DFT results

Crystal  Space group  System  Theory  Volume [Å³ per atom]  expt.
Sc4Sn3  I-43d  -  r2SCAN+rVV10  23.6  -
LuY7Ni4F32  Cm  -  r2SCAN+U  12.9  -
Ag16Ge7SiO24  P1  -  HSE06  14.6  -
Ba8Sr8Ca7ZnMo8O48  F-43m  -  r2SCAN  14.2  -
KCr3S5  C2/m  -  r2SCAN+rVV10  18.8  -
AgPtAsS2  Cmc2_1  -  r2SCAN+rVV10  19.1  -
Au2BiSb3  R-3  -  r2SCAN  26.1  -
Ti5SiSb2  I4/mcm  -  PBEsol  16.8  -
Nd2Ni2Al  Immm  -  r2SCAN  20.0  -
CuBe2GaS4  I-42m  -  HSE06  16.5  -
LuTiGe  P4/nmm  -  r2SCAN  20.0  -
MgRuO4  P2/c  -  r2SCAN+rVV10  10.6  -
TlLaP2S6  P21/c  -  HSE06  25.3  -
ScGaO3  C2/m  -  PBE0  11.8  -
Ca2AgSbO6  P2_1/m  -  r2SCAN+rVV10  12.6  -
Zr2Zn2Al  Fdd2  -  r2SCAN  18.0  -
Sc16MnAl47  I4/mmm  -  r2SCAN  17.1  -
TiNbSn  Cmcm  no spin  r2SCAN  18.6  -
YRhGe  Pnma  -  r2SCAN  18.7  -
CaAuAl  Pnma  -  r2SCAN  21.2  -
Ag16CdBe7Ge8S32  I-4  -  r2SCANh  20.1  -
SrGdBi  I4/mmm  -  LDA  32.1  -
Ag4CrIr3(SO4)8  P-1  -  r2SCANh  12.5  -
AgO  P4_2/nbc  -  r2SCAN  13.9  AgO (C2/c): volume = 13.33 Å³/atom (diffraction)
CaMnCl4  I41/a  -  r2SCAN+U+rVV10  23.9  -
Sc2GeSe  R-3m  -  r2SCAN  20.9  -
Sr2SnS4  Ama2  -  r2SCAN+rVV10  26.7  volume = 26.61 Å³/atom (diffraction)
Mn3Ge5Br16  C2/m  -  r2SCAN  29.9  -
Ga2SnBr6  R3  -  HSE06+D3  31.9  -
YTi2N2  Immm  -  r2SCAN  13.8  -
AgCd2AlO4  Pmn2_1  -  r2SCAN  14.4  -
defect chalcopyrite ZnAl2Se4  -  -  r2SCAN  24.1  volume = 23.58 Å³/atom (diffraction)